Computed values

ordered NbSe₁.₅Te₀.₅, sheet by PW91 → electronic density of states near the Fermi level (within about 0.2 eV) 0.885 states/eV per atom
FeRh₂Pd (P4mm, No. 99) by DFT (PBEsol) → electronic density of states near the Fermi level (within about 0.2 eV) 1.452 states/eV per atom, mean Fermi speed 2.653 10⁵ m/s, spin polarization P close to the Fermi level -6.20 %, largest atomic spin magnetic moment 2.920 μB
hafnium carbide (HfC) (P3m1, No. 156) by LDA (VWN) → electronic density of states near the Fermi level (within about 0.2 eV) 0.343 states/eV per atom
VNbC₂ (P6̄m2, No. 187), under biaxial strain of -2% in the (0001) plane by DFT (PBE) → electronic density of states near the Fermi level (within about 0.2 eV) 0.586 states/eV per atom, mean Fermi speed 3.524 10⁵ m/s, energy relative to the unstrained structure 12.18 meV per atom, mean in-plane normal stress in the tension-positive convention -9.835 GPa
SrAl2PbO6 (P4/mmm), at 12 GPa by DFT (PBEsol) → electronic density of states near the Fermi level (within about 0.2 eV) 0.456 states/eV per atom
CoNiGeSi (P2₁/m, No. 11) by r2SCAN meta-GGA → electronic density of states near the Fermi level (within about 0.2 eV) 0.292 states/eV per atom
Ti₃MoSi₃Ge (Pmm2, No. 25), under biaxial strain of +2.4% in the (100) plane by DFT (PBEsol) → electronic density of states near the Fermi level (within about 0.2 eV) 0.633 states/eV per atom, mean in-plane normal stress in the tension-positive convention 3.613 GPa
HfTi₂V₂N₅ (R3̄m, No. 166), uniaxially strained by +0.8% along [0001] by DFT (PBEsol) → electronic density of states near the Fermi level (within about 0.2 eV) 0.496 states/eV per atom, energy relative to the unstrained structure 0.627 meV per atom, uniaxial stress (tension positive) 2.883 GPa
LuCd (Pm3̄m, No. 221), cell parameters taken from SmCd by r2SCAN meta-GGA → electronic density of states near the Fermi level (within about 0.2 eV) 0.684 states/eV per atom, mean Fermi speed 6.231 10⁵ m/s
TaVS₅ (Pm, No. 6), at a pressure of 1 GPa by DFT (PBEsol) → electronic density of states near the Fermi level (within about 0.2 eV) 0.577 states/eV per atom
L10 TiGa, under biaxial strain of +0.8% in the (001) plane by DFT (PBEsol) → electronic density of states near the Fermi level (within about 0.2 eV) 0.697 states/eV per atom, mean Fermi speed 4.236 10⁵ m/s, energy relative to the unstrained structure 1.299 meV per atom, mean in-plane normal stress in the tension-positive convention 1.670 GPa
MnP-type nickel monosilicide (Pnma, No. 62), at a pressure of 4 GPa by DFT (PBE) → electronic density of states near the Fermi level (within about 0.2 eV) 0.264 states/eV per atom
InAlO3 (Pm-3m) by DFT (PBE) (remark: doubtful) → electronic density of states near the Fermi level (within about 0.2 eV) 0.270 states/eV per atom
BaFe₂PbO₆ (P4/mmm, No. 123), cell parameters taken from SrFe₂PbO₆ by DFT (PBEsol) → electronic density of states near the Fermi level (within about 0.2 eV) 0.241 states/eV per atom, spin polarization P close to the Fermi level -12.01 %, largest atomic spin magnetic moment 2.886 μB
B2 ScRu, at a pressure of 4 GPa by DFT (PBEsol) → electronic density of states near the Fermi level (within about 0.2 eV) 0.865 states/eV per atom, mean Fermi speed 5.455 10⁵ m/s, melting temperature Tm 2100 K [measured: ScRu (Pm-3m) at ambient pressure: melting point = 2033 K (thermal analysis and Pirani-Alterthum method)]
PdCuNiSn (F-43m) by r2SCAN+rVV10 → electronic density of states near the Fermi level (within about 0.2 eV) 0.473 states/eV per atom, mean Fermi speed 7.443 10⁵ m/s
NbTaW2 (P4/mmm) by DFT (PBEsol) → electronic density of states near the Fermi level (within about 0.2 eV) 0.648 states/eV per atom, mean Fermi speed 7.033 10⁵ m/s, Hill-averaged shear modulus GH 84.26 GPa, Hill-averaged Young's modulus 228.1 GPa, elastic constant C11 367.8 GPa, elastic constant C12 219.7 GPa
Cd3Zn2O5 (R-3m) by DFT-LDA → electronic density of states near the Fermi level (within about 0.2 eV) 0.016 states/eV per atom
WMo (R3), +1% uniaxial strain along [1-100] by DFT (PBE) → electronic density of states near the Fermi level (within about 0.2 eV) 0.425 states/eV per atom, energy relative to the unstrained structure 1.188 meV per atom, uniaxial stress (tension positive) 2.662 GPa
AuInSn (Cm, No. 8), under biaxial strain of +3% in the (001) plane by PW91 → electronic density of states near the Fermi level (within about 0.2 eV) 0.335 states/eV per atom
isoferroplatinum (Pt₃Fe) by DFT (PBE) → electronic density of states near the Fermi level (within about 0.2 eV) 1.086 states/eV per atom, mean Fermi speed 3.280 10⁵ m/s, spin polarization P close to the Fermi level -36.01 %, largest atomic spin magnetic moment 3.224 μB [measured: ordered moment = 3.3 μB (Cu3Au type, for Fe, 0 K, saturation moment)]
WNbP2Br2 (P-6m2), +0.8% biaxial strain in the (0001) plane by rev-vdW-DF2 → electronic density of states near the Fermi level (within about 0.2 eV) 0.728 states/eV per atom, energy relative to the unstrained structure 0.953 meV per atom, mean in-plane normal stress in the tension-positive convention 1.110 GPa
Ni (Fm-3m) by r2SCAN meta-GGA → electronic density of states near the Fermi level (within about 0.2 eV) 1.421 states/eV per atom, mean Fermi speed 3.228 10⁵ m/s, spin polarization P close to the Fermi level -80.13 %, largest atomic spin magnetic moment 0.789 μB [measured: ordered moment = 0.6 μB (for Ni, reduced to saturation at 0 K)]
indium monotelluride (InTe) (Fm3̄m, No. 225) by LAK → electronic density of states near the Fermi level (within about 0.2 eV) 0.518 states/eV per atom